First-principles data

crystal & space group & case & measured & theory & remark & result \\
\hline
AgCuP₄ & P2₁/c, no. 14 & - & - & PBEsol & - & shear modulus 41 GPa; Young's modulus 107 GPa \\
LuVB₂O₆ & R3̄, no. 148 & - & - & r²SCAN & the magnetic order is undecided & net moment 0.20 μB per atom \\
Mn3GeO8 & Pm & - & - & HSE06 & - & largest atomic moment 2.62 μB; magnetisation 0.29 T; lead of parallel spins over the best other order -22 meV per magnetic atom \\
GaZnPS & P3m1, no. 156 & temperature: 300, grain: 20 & - & r²SCAN & - & lattice thermal conductivity in its best direction at 300 K by the Boltzmann equation in r2SCAN 31.29 W/(m K); mean lattice thermal conductivity with one isotope of each element at 300 K by the Boltzmann equation in r2SCAN 30.52 W/(m K); share of the heat-carrying phonons' scattering that is by four-phonon collisions at 300 K by the Boltzmann equation in r2SCAN 13.1 %; free path beyond which half of the heat is carried at 300 K by the Boltzmann equation in r2SCAN 564.3 nm; lattice thermal conductivity along a at 300 K by the Boltzmann equation in r2SCAN 31.29 W/(m K); lattice thermal conductivity along b at 300 K by the Boltzmann equation in r2SCAN 31.29 W/(m K) \\
CuCeRbSe₃ & Cmcm, no. 63 & - & - & HSE06, with r2SCAN's spin-orbit correction & - & calculated band gap in the photodiode 1.55 eV \\
ZrPo₂Te₃ & Cmcm, no. 63 & - & - & r2SCAN+D4 & - & density 6.82 g/cm³; energy above competing phases 19 meV/atom; states at Fermi level 0.04 per eV per atom \\
Sr₂EuP₂O₈ & R3̄m, no. 166 & - & - & r2SCAN+rVV10 & the magnetic order is undecided & net moment 0.54 μB per atom \\
CdAl3As3Se & R3m & carriers: electrons & - & PBEsol, with HSE06's band energies & - & electron mobility from full matrix elements, along the best axis 790 cm²/(V s); electron mobility in the basal plane, where the crystal is tetragonal, trigonal or hexagonal 790 cm²/(V s); electron mobility along c, where the crystal is tetragonal, trigonal or hexagonal 520 cm²/(V s); weighted electron mobility, the mobility times the density-of-states mass to the power 3/2 85 cm²/(V s); momentum relaxation time of electrons 100 fs; size of the Seebeck coefficient with 10¹⁸ electrons per cm³, by that model 270 μV/K \\
NbBiCa₂O₆ & P2₁/c, no. 14 & - & - & r²SCAN & - & calculated least direct gap 2.34 eV; calculated band gap with spin-orbit coupling 1.93 eV \\
FeTe2 & Pa-3 & - & FeTe2 (Pnnm): volume 21.44 Å³/atom (diffraction) & r²SCAN & - & volume 24.7 Å³ per atom \\
Al₂Cd₂Te₅ & P3̄m1, no. 164 & - & - & r2SCAN+D4 & - & net moment 0.00 μB per atom \\
VCr₂SrO₆ & Cmc2₁, no. 36 & - & - & r2SCAN+U & - & volume 13.1 Å³ per atom \\
ZnNdSi & P6̄m2, no. 187 & - & - & isotropic Eliashberg theory in r2SCAN & - & superconducting temperature by isotropic Eliashberg theory 0.7 K \\
Ru₂B₃ & P6₃/mmc, no. 194 & - & volume 9.36 Å³/atom (diffraction) & r²SCAN & - & volume 9.3 Å³ per atom \\
W₃Ta₂Si₁₀ & I4/mmm, no. 139 & - & - & r2SCAN+rVV10 & - & energy of formation -0.36 eV per atom \\
Bi4AsO4Te & Cmmm & - & - & r²SCAN & - & net moment 0.03 μB per atom \\
InZnON & Pca2₁, no. 29 & - & - & r2SCAN+rVV10 & - & bulk modulus 141 GPa \\
W₄Sc₃CoY₄O₂₄ & P1, no. 1 & - & - & r2SCAN+rVV10 & - & energy of formation -3.09 eV per atom \\
ordered Hf₀.₅Zr₀.₅N & R3̄m, no. 166 & - & - & PBEsol & - & resistivity at 300 K 12.5 μΩ cm \\
Al₆RhCo & P6̄m2, no. 187 & - & - & r²SCAN & - & volume 14.5 Å³ per atom \\
Ag₂Dy₂Ba₃O₅Te₂ & I4/mmm, no. 139 & - & - & r2SCAN+rVV10 & 4f levels left out & calculated band gap 2.22 eV \\
NiSr₂H₄ & Pnma, no. 62 & - & - & r²SCAN & - & shear modulus 33 GPa; Young's modulus 80 GPa \\
Sc2NiCu & Fm-3m & (111) surface, no spin & - & r2SCAN+rVV10 & - & surface energy 1.75 J/m² \\
antifluorite sodium oxide & - & (111) slab & - & r²SCAN & - & ionization potential 3.16 eV \\
SiPF₇ & P1, no. 1 & (111̄) slab & - & r2SCAN+rVV10 & - & surface energy 0.13 J/m² \\
BaLaSe2 & R-3m & spin-orbit: if heavy & - & r²SCAN & - & phonon-limited resistivity at 300 K along the best direction in r2SCAN, with any correction for spin-orbit coupling 26.95 μΩ cm; ratio of the highest to the lowest resistivity by direction in r2SCAN, with any correction for spin-orbit coupling 1.05; phonon-limited resistivity at 77 K by Ziman's formula in r2SCAN, with any correction for spin-orbit coupling 5.40 μΩ cm; rise of the phonon-limited resistivity with temperature at 300 K in r2SCAN, with any correction for spin-orbit coupling 0.347 % per K; Drude lifetime of the electrons at 300 K in r2SCAN, with any correction for spin-orbit coupling 11.9 fs; plasma energy in r2SCAN, with any correction for spin-orbit coupling 3.84 eV \\
In₄K₄Ge₁₉ & P4̄3n, no. 218 & - & - & r²SCAN & - & density 4.95 g/cm³; energy above competing phases 53 meV/atom; cohesive energy 3.32 eV/atom \\
BaMg6Si2As2 & I4/mmm & - & - & HSE06 & - & calculated band gap 0.91 eV \\
CoTa₄Si & Cmmm, no. 65 & - & - & r²SCAN & - & density 14.30 g/cm³; cohesive energy 7.26 eV/atom; states at Fermi level 0.67 per eV per atom \\
PtIrSi & P4/nmm, no. 129 & - & - & r²SCAN & - & density 15.32 g/cm³; energy above competing phases -64 meV/atom; cohesive energy 6.56 eV/atom; states at Fermi level 0.30 per eV per atom \\
MnCu7 & C2/m & - & - & r²SCAN & - & volume 11.8 Å³ per atom \\
NiLaH₄ & Cmcm, no. 63 & - & - & Meep, on r2SCAN & - & wire-grid extinction ratio at 248 nm 19.8 dB; wire-grid transmittance at 248 nm 51 % \\